DFT results

1. Ni₂CoBa₆Ge₃ (Cm, #8): DFT (PBEsol) density of electronic states g(E) within roughly 0.4 eV on either side of the Fermi level 0.936 states/eV per atom, spin polarisation near the Fermi level -9.05 %, largest normal-mode wavenumber at the simulation cell's Brillouin-zone center 206.7 cm⁻¹, Ba₂NiGe–Ba₂CoGe mixing energy (R3m endmembers as reference) 0.685 meV atom⁻¹
2. PdLaAs (P6₃/mmc, #194): DFT-LDA density of electronic states g(E) within roughly 0.2 eV on either side of the Fermi level 0.398 states/eV per atom
3. FeRh2In (P4/mmm), at 12 GPa: DFT (PBEsol) V/N 13.9 Å^3/atom
4. ordered Sn₀.₅Ge₀.₂₅Si₀.₂₅ (Pmm2, #25), external pressure of 0.5 GPa: r2SCAN meta-GGA V/N 27.6 Å^3/atom
5. ordered RhCd₀.₅Hg₁.₅ (Cmmm, #65), +3% strain applied along the [010] axis: r2SCAN meta-GGA V/N 18.1 Å^3/atom
6. HfZnNi (I4mm): optPBE-vdW density of electronic states g(E) within roughly 0.2 eV on either side of the Fermi level 0.629 states/eV per atom, Fermi-surface average of vF 2.439 10⁵ m/s
7. PoGa₂Se₄ (I4/m, #87): DFT (PBEsol) C13 10.64 GPa, C33 80.25 GPa, C44 17.07 GPa, Poisson's ratio νH in the Hill approximation 0.150, polycrystalline longitudinal sound velocity 2.823 km/s, speed of sound (shear waves, polycrystal) 1.812 km/s
8. Ca4Zn2SbAsBi2 (Cm): r2SCAN+SOC (remark: doubtful: it includes the strain energy of another functional's geometry) ΔHf -0.90 eV atom⁻¹
9. Ge3Si (Pmma), +1.5% biaxial strain in the (010) plane: GFN1-xTB (tight binding) strain energy per atom 4.273 meV atom⁻¹, average in-plane normal stress (+ tensile, − compressive) 1.827 GPa
10. InZnAgSe₃ (Cm, #8): PET-OMat-S (machine-learned potential) bulk elastic modulus 47 GPa
11. Zn₆ZrMg₂ (P6/mmm, #191): DFT-LDA density of electronic states g(E) within roughly 0.2 eV on either side of the Fermi level 0.423 states/eV per atom
12. HgLi₂SiS₂Se₂ (C2, #5): rev-vdW-DF2 V/N 22.4 Å^3/atom
13. Be₄RbAs₃ (P4/mmm, #123): GAM (remark: doubtful: the gap is so narrow that the bands may be inverted) conduction-band effective mass 0.42 mₑ
14. NbWTa (Amm2, #38): SevenNet-0 (machine-learned potential) lowest optical-branch frequency at the BZ center (negative for an imaginary mode) 60.49 cm⁻¹
15. SnTi₄AgC₂ (P-6m2, #187): mBEEF V/N 14.3 Å^3/atom
16. Au₂Mo₃Ta (Amm2, #38): HISS density of electronic states g(E) within roughly 0.2 eV on either side of the Fermi level 0.458 states/eV per atom
17. Al₅Nb₃ (Pmmm, #47): r2SCAN meta-GGA e-ph coupling constant 0.460, electron mean free path (EMFP) at 300 K 6.646 nm
18. ordered Pd₂Ge₀.₅Si₀.₅ (P4mm, #99): DFT (PBEsol) (remark: without LO-TO splitting) highest optical phonon frequency at Γ 413 cm⁻¹
19. TcBa₂H₇ (Cm, #8): r2SCAN meta-GGA V/N 14.3 Å^3/atom
20. strontium monoxide (P6₃/mmc, #194), wurtzite-type initial configuration: N12 calculated VBM–CBM gap 2.76 eV [experimental value: SrO (Fm-3m): band gap = 5.7 eV]
21. TaV2Mo5 (I4/mmm): HSE06 hybrid DFT V/N 15.0 Å^3/atom
22. LaZrBiO6 (P312): r2SCAN+D3(BJ)-ATM V/N 15.1 Å^3/atom
23. HgZrSe₂ (R-3m, #166): PET-OMAD-S (machine-learned potential) (remark: without LO-TO splitting) highest optical phonon frequency at Γ 259 cm⁻¹
24. Si5C3 (Amm2): TM V/N 12.0 Å^3/atom
25. Pb5S4Te (R-3m): SOGGA (remark: doubtful) conduction-band effective mass 0.13 mₑ
26. CdPd₂Zr (Fm-3m, #225), lattice fixed to that of ZrPd₂In: r2SCAN meta-GGA calculated VBM–CBM gap 0.00 eV
27. FeBa₂O₃ (Immm, #71): DFT (PBEsol) magnetic moment per atom 0.44 Bohr magnetons per atom
28. SnBaNaK (F-43m, #216): LC-ωPBE calculated VBM–CBM gap 5.03 eV
29. PtZrHfS₆ (Cm, #8): r2SCAN+rVV10 (remark: doubtful) conduction-band effective mass 1.63 mₑ
30. HfSSe (Pmn2₁, #31): r2SCAN+D3(BJ) calculated density 6.632 g cm⁻³, average distance from each atom to its closest neighbor 2.578 Å, unit-cell edge length a 3.693 Å, lattice parameter b 6.386 Å, cell length c 12.29 Å, average distance from the Hf site to its 6 nearest neighbors 2.604 Å
31. TlAuYLi (F-43m, #216): M06-SX (remark: doubtful: the gap is so narrow that the bands may be crossed or inverted) calculated VBM–CBM gap 0.07 eV
32. In5Ge (Cmmm): HSE06 hybrid DFT (remark: doubtful: it relaxed to a cell whose proportions differ from the given one's by over 8%) V/N 25.4 Å^3/atom